First-principles data

Within PBE, gadolinium oxide bromide (GdOBr) (Pmmn) is found to have a volume of 27.9 Å³ per atom.
Within PBE, Gd2Mg3Au5 (R-3m) is found to have a volume of 21.0 Å³ per atom.
AuSeBr (P21/c) was studied in r2SCAN+D4, where its volume equals 28.5 Å³ per atom. Experiment gives AuSeBr (Pnma) a volume of 25.44 Å³/atom (diffraction).
Within r²SCAN, ScNbNi2Sn2 (R3m) is found to have a volume of 18.2 Å³ per atom.
Within HSEsol, MgInAlTe4 (I-4) is found to have a volume of 32.9 Å³ per atom.
Within r²SCAN, KTi4O8 (I4/m) is found to have a volume of 11.7 Å³ per atom.
Within r2SCAN+U, Mg2Ni3O8 (R-3m) is found to have a volume of 10.3 Å³ per atom.
La2Pt9B6 (P6/mmm) was studied in PBE, where its volume equals 15.7 Å³ per atom.
Within r2SCAN+U+rVV10, CdFeI4 (I-4) is found to have a volume of 39.1 Å³ per atom.
Within r²SCAN, K2AgIO6 (Cmmm) is found to have a volume of 14.5 Å³ per atom.
Within r²SCAN, Mn3CoN (Pm-3m) is found to have a volume of 12.1 Å³ per atom.
Within r²SCAN, CePtBi (P63mc) is found to have a volume of 25.5 Å³ per atom.
Within r²SCAN, KZn2InF6 (P4/mmm) is found to have a volume of 13.6 Å³ per atom.
Within HSE06+D3, vanadyl trifluoride (VOF3) (P42nm) is found to have a volume of 13.5 Å³ per atom. As measured, VOF3 (P21/c) has a volume of 13.02 Å³/atom (183 K, diffraction).
phosphoryl nitride (PON) (Fmm2) was studied in r2SCAN+rVV10, where its volume equals 15.4 Å³ per atom.
KSiB3 (R-3m) was studied in r2SCAN+rVV10, where its volume equals 12.8 Å³ per atom.
Within r2SCAN+U, Sr3Co2O8 (R-3m) is found to have a volume of 13.5 Å³ per atom.
Within r²SCAN, BeAl2C2 (P-3m1) is found to have a volume of 9.9 Å³ per atom.
cesium trichlorostannate (CsSnCl3) (P21/c) was studied in PBE, where its volume equals 38.7 Å³ per atom. Measurements on it find a volume of 34.30 Å³/atom (diffraction).
RbF3 (R-3m) was studied in r²SCAN, where its volume equals 16.5 Å³ per atom.
Within r²SCAN, Li4HfO3F2 (Immm) is found to have a volume of 9.2 Å³ per atom.
Within r2SCAN+U, LiV2O5 (P1) is found to have a volume of 11.5 Å³ per atom. In experiments on LiV2O5 (Cmcm), the volume is 12.53 Å³/atom (diffraction).
Within r²SCAN, HfTa3Os8Al4 (Pm-3m) (NSP calculation) is found to have a volume of 15.0 Å³ per atom.
Within r²SCAN, TiNbGe (P4/nmm) is found to have a volume of 16.4 Å³ per atom.